[r²SCAN] SrYIr4 (No. 216), Na atom occupying a Sr lattice site, 1 of 4 replaced: unit cell dimension a = 7.581 angstrom, mean dopant–neighbour distance over the 16 closest atoms = 3.086 angstrom, per-atom volume change ΔV/V0 = -1.254 %
[r²SCAN] Fr2PtCl6 (Fm-3m): unit cell dimension a = 10.49 angstrom
[r2SCAN+D3(BJ)] Hf2ZrV2Se10 (No. 12): unit cell dimension a = 13.77 angstrom, lattice constant b = 3.636 angstrom, c-axis lattice parameter = 13.96 angstrom, ∠(a, c) of the conventional cell = 91.37 deg
[r²SCAN] ordered GaAs0.25Sb0.75 (No. 115): unit cell dimension a = 4.262 angstrom, c-axis lattice parameter = 12.01 angstrom
[r²SCAN] VOF2 (No. 34), Cl atom occupying an O lattice site, 1 of 8 replaced: unit cell dimension a = 5.385 angstrom, lattice constant b = 7.408 angstrom, c-axis lattice parameter = 5.202 angstrom, ⟨dNN⟩ at the dopant site = 2.318 angstrom, per-atom volume change ΔV/V0 = 0.757 %
[r²SCAN] Mg2Ir5ZnB2 (No. 127), Pt atom occupying an Ir lattice site (14-fold site), 1 of 20 replaced: unit cell dimension a = 9.403 angstrom, c-axis lattice parameter = 2.917 angstrom, mean dopant–neighbour distance over the 2 closest atoms = 2.225 angstrom, per-atom volume change ΔV/V0 = 0.206 %
[r²SCAN] Mn2CoAl (F-43m), Ag substituting for Mn (next to 4 Co and 4 Mn), 1 in 16 (remark: doubtful: the run may have ended in a false, metastable or unconverged electronic or spin state): unit cell dimension a = 5.913 angstrom, mean dopant–neighbour distance over the 8 closest atoms = 2.600 angstrom, per-atom volume change ΔV/V0 = 0.241 %
[r²SCAN] TiAl2 (No. 12), Pb atom occupying a Ti lattice site, 1 of 18 replaced: unit cell dimension a = 12.15 angstrom, lattice constant b = 3.940 angstrom, c-axis lattice parameter = 4.005 angstrom, mean dopant–neighbour distance over the 12 closest atoms = 2.915 angstrom, per-atom volume change ΔV/V0 = 1.700 %
[GGA-PBEsol] LaNiO3 (No. 167), vanadium atom occupying a La lattice site, 1 of 8 replaced: unit cell dimension a = 5.369 angstrom, c-axis lattice parameter = 13.09 angstrom, per-atom volume change ΔV/V0 = -0.331 %
[r²SCAN] In5GaAs2Sb4 (No. 1): unit cell dimension a = 6.336 angstrom, lattice constant b = 7.769 angstrom, c-axis lattice parameter = 8.939 angstrom
[r²SCAN] Li7TaO6 (No. 146), Co atom occupying a Li lattice site (site 1 of 3), 1 of 14 replaced: unit cell dimension a = 5.523 angstrom, c-axis lattice parameter = 14.65 angstrom, mean dopant–neighbour distance over the 3 closest atoms = 2.194 angstrom, per-atom volume change ΔV/V0 = 0.784 %
[r²SCAN] NaCd4As3 (No. 166): unit cell dimension a = 4.474 angstrom, c-axis lattice parameter = 34.00 angstrom, crystallographic density Dx = 5.894 g/cc, average nearest-neighbour interatomic distance = 2.742 angstrom, shortest interatomic distance = 2.648 angstrom; vs lab value: a = 4.455, c = 33.681 Å (200 K, diffraction)
[r²SCAN] half-Heusler LuPtSb (No. 216), Au atom occupying a Pt lattice site, 1 of 8 replaced: unit cell dimension a = 6.520 angstrom, mean dopant–neighbour distance over the 8 closest atoms = 2.866 angstrom, per-atom volume change ΔV/V0 = 1.272 %
[r²SCAN] Mg2RuIn (Cmcm): unit cell dimension a = 4.605 angstrom, lattice constant b = 8.011 angstrom, c-axis lattice parameter = 8.370 angstrom, crystallographic density Dx = 5.690 g/cc, average nearest-neighbour interatomic distance = 2.697 angstrom, average distance between In and its 3 nearest neighbours = 2.664 angstrom
[r²SCAN] Ca2AgZn5 (No. 11): unit cell dimension a = 4.341 angstrom, lattice constant b = 9.044 angstrom, c-axis lattice parameter = 8.385 angstrom
[r²SCAN] Ag3SbS2Se2 (No. 5), Cl atom occupying a S lattice site, 1 of 8 replaced: unit cell dimension a = 13.49 angstrom, lattice constant b = 5.830 angstrom, c-axis lattice parameter = 5.915 angstrom, mean dopant–neighbour distance over the 4 closest atoms = 2.801 angstrom, per-atom volume change ΔV/V0 = 0.641 %
[r²SCAN] MoGe2 (No. 180): unit cell dimension a = 4.806 angstrom, c-axis lattice parameter = 6.765 angstrom, crystallographic density Dx = 8.882 g/cc, average nearest-neighbour interatomic distance = 2.647 angstrom, shortest interatomic distance = 2.647 angstrom; vs lab value: MoGe2 (β, MoSi2 type, I4/mmm): density = 8.91 g/cm³ (X-ray)
[GGA-PBEsol] PuOF (No. 129), Cl atom occupying an O lattice site, 1 of 8 replaced: unit cell dimension a = 3.996 angstrom, c-axis lattice parameter = 5.698 angstrom, mean dopant–neighbour distance over the 4 closest atoms = 2.539 angstrom, per-atom volume change ΔV/V0 = 5.464 %
[r²SCAN] Mn5Si3-type Y5Si3, Ca atom occupying an Y lattice site (15-fold site), 10% Ca doping: unit cell dimension a = 8.450 angstrom, c-axis lattice parameter = 6.474 angstrom, mean dopant–neighbour distance over the 15 closest atoms = 3.532 angstrom, per-atom volume change ΔV/V0 = 1.026 %
[r²SCAN] IrGe2 (C2/m): unit cell dimension a = 5.841 angstrom, lattice constant b = 11.52 angstrom, c-axis lattice parameter = 5.854 angstrom
[r²SCAN] Ti2Ag (No. 139), Li atom occupying an Ag lattice site, 1 of 9 replaced: unit cell dimension a = 2.914 angstrom, c-axis lattice parameter = 12.03 angstrom, mean dopant–neighbour distance over the 12 closest atoms = 2.913 angstrom, per-atom volume change ΔV/V0 = -0.257 %
[r²SCAN] In3GaP4 (Pm), Hg substituting for Ga, 1 in 4: unit cell dimension a = 6.768 angstrom, lattice constant b = 4.104 angstrom, c-axis lattice parameter = 7.083 angstrom, mean dopant–neighbour distance over the 4 closest atoms = 2.561 angstrom, per-atom volume change ΔV/V0 = 1.162 %
[r²SCAN] hexagonal InGaO3 (P63/mmc), Cr substituting for Ga, 1 in 6: unit cell dimension a = 3.327 angstrom, c-axis lattice parameter = 12.03 angstrom, mean dopant–neighbour distance over the 5 closest atoms = 1.950 angstrom, per-atom volume change ΔV/V0 = 0.284 %
[r²SCAN] Yb3Pd4 (R-3), Ta substituting for Yb, 1 in 12: unit cell dimension a = 12.96 angstrom, c-axis lattice parameter = 5.691 angstrom, mean dopant–neighbour distance over the 10 closest atoms = 2.821 angstrom, per-atom volume change ΔV/V0 = -1.158 %
[r²SCAN] ordered Ga0.6Al0.4P (No. 5), Sb atom occupying a P lattice site (site 3 of 3), 1 of 15 replaced: unit cell dimension a = 12.31 angstrom, lattice constant b = 5.506 angstrom, c-axis lattice parameter = 8.705 angstrom, mean dopant–neighbour distance over the 4 closest atoms = 2.575 angstrom, per-atom volume change ΔV/V0 = 2.388 %
[r²SCAN] Si6Ge5Sn (No. 115): unit cell dimension a = 3.972 angstrom, c-axis lattice parameter = 16.89 angstrom
[HSE] Ruddlesden–Popper Sr3Ti2O7 (I4/mmm), Mo substituting for Sr (12-fold site), 16.7% Mo: unit cell dimension a = 3.906 angstrom, c-axis lattice parameter = 20.49 angstrom, per-atom volume change ΔV/V0 = 1.654 %
[HSE] ordered PbS0.2Te0.8 (No. 166): unit cell dimension a = 4.528 angstrom, c-axis lattice parameter = 55.47 angstrom, crystallographic density Dx = 7.984 g/cc, average nearest-neighbour interatomic distance = 3.182 angstrom, shortest interatomic distance = 3.046 angstrom
[r²SCAN] Ni2AlO4 (No. 141): unit cell dimension a = 5.720 angstrom, c-axis lattice parameter = 8.087 angstrom
[r²SCAN] Ag2GeTe3 (No. 9), Nb atom occupying a Ge lattice site, 1 of 6 replaced: unit cell dimension a = 7.640 angstrom, lattice constant b = 13.55 angstrom, c-axis lattice parameter = 7.676 angstrom, mean dopant–neighbour distance over the 4 closest atoms = 2.661 angstrom, per-atom volume change ΔV/V0 = 0.584 %
[HSE] α-Ga2O3, Se atom occupying an O lattice site, 1 of 24 replaced: unit cell dimension a = 5.054 angstrom, c-axis lattice parameter = 13.70 angstrom, mean dopant–neighbour distance over the 4 closest atoms = 2.291 angstrom, per-atom volume change ΔV/V0 = 4.957 %
[GGA-PBEsol] C15 GdIr2: unit cell dimension a = 7.513 angstrom; vs lab value: a = 7.55 Å (C15 Cu2Mg type)